monoclinic tribarium tungstate (Ba3WO6) (P2_1/c, No. 14)
functional: DFT (r2SCAN)
elastic shear modulus: 31.9 GPa
Young modulus: 87 GPa

D03 triiron silicide
functional: DFT-PBE
density ρ: 7.39 g/cc
decomposition energy (negative if stable): -22 meV atom⁻¹
cohesion energy: 5.14 eV atom⁻¹
density of states at the Fermi level: 0.69 per eV per atom
observed: density 7.182 g/cm³ (D0_3, X-ray)

monoclinic NiO2Rb (C2/m, No. 12)
functional: r²SCAN+rVV10
remark: the magnetic order is undecided
maximum atomic magnetic moment μ_max: 0.68 μB
magnetisation μ0M: 0.00 T
min(E_non-FM) − EFM: 0.0 meV per magnetic atom

Cr2CCl2 (P-3m1)
functional: r²SCAN+rVV10
net magnetization: 0.00 μ_B/atom

Li4ZnIrO6 (C2)
functional: DFT (r2SCAN)
maximum atomic magnetic moment μ_max: 1.13 μB
magnetisation μ0M: 0.00 T
min(E_non-FM) − EFM: -49.9 meV per magnetic atom

orthorhombic As2PdRb2 (Cmcm, No. 63)
functional: HSEsol
computed bandgap: 1.56 eV

MnBO4 (I-4)
functional: DFT-PBE
atomic volume: 12.6 Å³/atom

cubic Ba2Br6Mg (Fm-3m, No. 225)
functional: DFT-PBE
net magnetization: 0.00 μ_B/atom

monoclinic BBeCrO4 (C2/m, No. 12)
functional: DFT-PBE
bulk elastic modulus: 214 GPa

tetragonal AgFPbS (P4bm, No. 100)
functional: hybrid DFT (HSE06)
computed bandgap: 2.42 eV

tetragonal AuCd (P4/m, No. 83), non-spin-polarized
functional: DFT (r2SCAN)
formation energy from the elements: -0.21 eV atom⁻¹
observed: AuCd (phase not stated): formation enthalpy -9.28 kcal/mol (298.15 K)

tetragonal Mg2PtZr6 (I4/mmm, No. 139)
functional: DFT-PBE
net magnetization: 0.00 μ_B/atom

monoclinic BrF2Na (C2/m, No. 12)
functional: DFT (r2SCAN)
formation energy from the elements: -1.79 eV atom⁻¹

monoclinic AlFeH2O4 (Cc, No. 9)
functional: r²SCAN+U
maximum atomic magnetic moment μ_max: 3.93 μB
magnetisation μ0M: 0.00 T
min(E_non-FM) − EFM: -97.9 meV per magnetic atom

Fe(OH)2F (C2)
functional: DFT (r2SCAN)
computed bandgap: 2.00 eV

trigonal F9Mo2Nb (P-3m1, No. 164)
functional: r²SCAN+U
net magnetization: 0.00 μ_B/atom

tetragonal CuF6Pd2 (P4_2/mnm, No. 136)
functional: DFT (r2SCAN)
density ρ: 5.45 g/cc
decomposition energy (negative if stable): 39 meV atom⁻¹
cohesion energy: 3.44 eV atom⁻¹

matlockite-type strontium fluoroiodide
functional: G0W0@r²SCAN (with r²SCAN's spin-orbit coupling added)
computed smallest direct gap from G0W0 with spin-orbit coupling: 6.47 eV
computed Eg,dir − Eg (G0W0+SOC): 0.00 eV

Heusler-type trimanganese silicide
functional: DFT-PBE
bulk elastic modulus: 212 GPa

LiAcHfO4 (P4/nmm)
functional: DFT (r2SCAN)
formation energy from the elements: -3.40 eV atom⁻¹

3R-niobium disulfide (R3m, No. 160)
functional: r²SCAN+rVV10
formation energy from the elements: -1.22 eV atom⁻¹
observed: NbS2 (phase not stated): formation enthalpy -356 kJ/mol (298.15 K)

monoclinic Ag2CoNiO4 (P2/m, No. 10)
functional: DFT (r2SCAN)
density ρ: 7.43 g/cc
decomposition energy (negative if stable): -3 meV atom⁻¹
cohesion energy: 4.21 eV atom⁻¹
density of states at the Fermi level: 0.22 per eV per atom

trigonal AlKO5W (P-3m1, No. 164)
functional: DFT (r2SCAN)
formation energy from the elements: -2.58 eV atom⁻¹

FeRhPtCu (F-43m)
functional: DFT (r2SCAN)
maximum atomic magnetic moment μ_max: 3.40 μB
magnetisation μ0M: 0.97 T
unsigned degree of spin polarisation at EF: 22 %
min(E_non-FM) − EFM: 218.9 meV per magnetic atom

NaIrAl2 (Fm-3m)
functional: DFT (r2SCAN)
formation energy from the elements: -0.36 eV atom⁻¹

trigonal AgTe2Tm (P3m1, No. 156), gap: HSE06, wavelength: 589, thickness: 500
functional: PBE with independent particles and HSE06's gap, at long wavelengths
static refractive index in the independent-particle approximation: 2.97
IPA birefringence Δn(0) in the static limit: 0.052

tetragonal Al2BaSi2 (I4/mmm, No. 139)
functional: r²SCAN+rVV10
net magnetization: 0.00 μ_B/atom

LiCuF4 (P21/c)
functional: hybrid DFT (HSE06)
computed lowest direct bandgap: 3.49 eV

orthorhombic Fe6Ga6Zr (Immm, No. 71)
functional: PBEsol+DMFT at 600 K with a fixed double counting, paramagnetic
band gap of the paramagnetic state from DMFT: 0.0 eV
DMFT mass enhancement 1/Z: 3.9
DMFT electronic specific heat coefficient per formula unit: 260.3 mJ/(mol K²)
largest equal-time local moment along one axis in DMFT: 2.20 μB
maximum persistent local moment μ_loc (one Cartesian component, paramagnetic DMFT): 1.5 μB

orthorhombic GeTe4Zr (Cmc2_1, No. 36)
functional: DFT (r2SCAN)
atomic volume: 31.4 Å³/atom
observed: volume 29.04 Å³/atom (150 K, diffraction)

K2ReBr2Cl4 (I4/m)
functional: DFT-PBE
magnetic polarisation J (μ_0M) from DFT-PBE: 0.00 T

PdAs2O6 (P-31m)
functional: r²SCANh
net magnetization: 0.00 μ_B/atom